Calculated properties

InGaP2 (space group Pmn21), (100) surface, 8.0 Å film / HSE06@PBE / calculated direct band gap 2.039 eV [lab value: bulk InGaP2 (alloy, F-43m): band gap 1.9 eV (295 K)]
RuPd2NiGe2(001) (space group P-4m2), 19.5 Å film / r2SCAN meta-GGA / vacuum work function 4.65 eV
ZrGeO4 (space group Cmmm), (010) surface, 16.7 Å film / DFT (PBE) / VBM depth below vacuum 7.11 eV
ordered AlSe0.5S0.5 (space group P63mc), 2D form, 2 layers / PBE+D3(BJ) (remark: doubtful) / VBM depth below vacuum 5.75 eV
LiMgN, (101) film, about 12 Å thick, with Ag for the outermost Li / rev-vdW-DF2 / electron affinity (EA) 3.33 eV
NaLiHfWO6 (space group R3) / revPBE (remark: doubtful: it includes the strain energy of another functional's geometry) / E_form -2.38 eV/atom
AlB2-type titanium diboride / revPBE / density of states within about 0.4 eV of the Fermi energy 0.134 states/eV per atom
ThRu2B2 (space group Fddd), Fe substituting for Ru, 25% Fe / TPSS / density of states within about 0.4 eV of the Fermi energy 0.406 states/eV per atom
C15 HfZn2 (space group Fd-3m), neutral Zn vacancy defect (VZn), 24-atom cell / DFT (PBE) (remark: doubtful: the average over energy may be far from the value at the Fermi level itself, and can even change the other way) / density of states within about 0.4 eV of the Fermi energy 0.967 states/eV per atom
MnSTe (space group Pca21), (100) surface, 5.9 Å film / DFT (PBEsol) / total magnetic moment per atom 1.01 μB/atom
TiTaC2(11-20) (space group R-3m), 7.7 Å film / PET-OMAD-S (machine-learned potential) / E_surf 3.85 J/m2
Fe3CoPdNi(010) (space group Amm2), 7.1 Å film / DFT (PBEsol) / density of states within about 0.2 eV of the Fermi energy 1.016 states/eV per atom / degree of spin polarisation around EF -67.02 % / max. atomic spin moment ms 2.975 μ_B